First-principles data

| crystal | space group | case | observed | method | remark | result |
|---|---|---|---|---|---|---|
| HfNb2Mo | P4/mmm | vanadium-for-Nb substitution, site fraction 1/16 | - | HSE12s | - | average DOS within approximately ±0.4 eV of the Fermi level 0.978 states/eV per atom |
| Al2NP | P3m1 | neutral N vacancy (site 2 of 2), 32-atom cell | - | r2SCAN meta-GGA | doubtful | total magnetic moment per cell 1 Bohr magnetons |
| ferrous pyrophosphate | C2/m | - | - | r2SCAN+rVV10 | - | largest local magnetic moment (spin contribution) 3.690 Bohr magnetons |
| ordered Cd0.8Hg0.2S0.8Se0.2 (11-20) surface | R3m | slab thickness = 8.3 Å | - | HSE06 hybrid DFT | - | valence band maximum below the vacuum level 6.39 eV |
| ordered Sn0.0625Ge0.875Si0.0625 | P3m1 | neutral Si on the Sn site (Si(Sn)), 64-atom supercell, referenced to the pure elements | - | DFT (PBEsol) | - | ΔEf -0.24 eV |
| ScZr4In | Cmmm | - | - | optB86b-vdW | - | average DOS within approximately ±0.2 eV of the Fermi level 1.172 states/eV per atom |
| Ca2PtAu | Amm2 | Zr-for-Ca substitution (Zr(Ca)) (next to 4 Au and 3 Pt), site fraction 1/12 | - | HSE12 | - | average DOS within approximately ±0.4 eV of the Fermi level 0.329 states/eV per atom |
| Y2PtSi | Amm2 | (010) surface, 9.9 Å film | - | r2SCAN+SOC | - | average DOS within approximately ±0.2 eV of the Fermi level 0.785 states/eV per atom |
| NbRhAl2 | - | (110)-oriented film, thickness t ≈ 8 Å (ordered-cell indices), Co substitution at the outermost Al sites | - | r2SCAN meta-GGA | - | calculated Eg 0.00 eV |
| Zr5FePt2 (010) surface | Pbam | slab thickness = 10.3 Å | - | DFT (PBEsol) | - | calculated Eg 0.00 eV |
| Ga2Te5 | I4/m | Pd substituting for Te (4-fold site), 1 in 20 | Ga2Te5 (I4/m): smallest direct gap 1.36 eV (film, optical absorption corrected for scattering) | HSE06 hybrid DFT | - | calculated largest eigenvalue gap in the neighborhood of the Fermi level 1.580 eV; calculated HOMO-LUMO gap 1.580 eV |
| Ir2CoZn (11-20) surface | R3m | slab thickness = 5.4 Å | - | HSE06 hybrid DFT | - | magnetization M 0.77 μB per atom |
| Ti2CF2 | - | neutral C vacancy defect (Vac(C)) in a sheet, calculated in a cell of 45 atoms | - | DFT-LDA | - | average DOS within approximately ±0.4 eV of the Fermi level 0.413 states/eV per atom |
| zinc indium sulfide | R3m | atomically thin sheet, 1L nanosheet | - | HSE06+D3(BJ) | doubtful | electron affinity χ 3.90 eV |
| SrCaHgP2 (010) surface | Cmc21 | slab thickness = 8.3 Å | - | DFT (PBEsol) | - | electron affinity χ 2.09 eV |
| HfSnPtSe6 | - | Sb-for-Sn substitution (Sb(Sn)) in a sheet, site fraction 1/4 | - | r2SCAN meta-GGA | - | a-axis lattice constant 6.515 Å; separation of the outermost nuclei along the surface normal 3.042 Å; ⟨d⟩ from the doped site to its 6 NNs 2.745 Å; areal strain based on area per atom 0.532 % |
| Hf4Zr2CO2 | C2/m | - | - | SevenNet-0 (machine-learned potential) | - | polycrystalline transverse sound velocity 1.885 km s⁻¹; Debye temperature ΘD from the average sound velocity 251.8 K |
| ordered Sn0.25Ge0.25Si0.5O2 | P2 | neutral Si vacancy defect (Vac(Si)) (site 2 of 2), calculated in a cell of 24 atoms | - | RS-DDH | doubtful | calculated largest eigenvalue gap in the neighborhood of the Fermi level 2.966 eV |
| CoCu3Al4 | P4/mmm | (110) surface, 6.2 Å film | - | r2SCAN+rVV10 | - | calculated Eg 0.00 eV |
| In2SnSe (110) surface | I-42d | slab thickness = 9.0 Å | - | HSE06 hybrid DFT | - | calculated direct gap Eg,dir 1.105 eV |
| Cu2GeSSe2 | Cmc21 | (100) surface, 5.8 Å film | - | HSEsol+SOC | - | electron affinity χ 4.06 eV |
| Ru2PdNiGe4 | Pm | - | - | DFT (PBEsol) | - | average DOS within approximately ±0.4 eV of the Fermi level 0.398 states/eV per atom |
| ordered Ta0.5Nb0.5As0.5P0.5 | P1 | Sn-for-P substitution (Sn(P)) (next to 2 Nb and 4 Ta), site fraction 1/12 | - | mBEEF | doubtful: it includes the strain energy of another functional's geometry | energy of substitution 3.10 eV |
| AuAgIn | P3m1 | neutral Au vacancy defect (Vac(Au)) (site 2 of 4), calculated in a cell of 48 atoms | - | DFT-LDA | doubtful | average DOS within approximately ±0.4 eV of the Fermi level 0.287 states/eV per atom |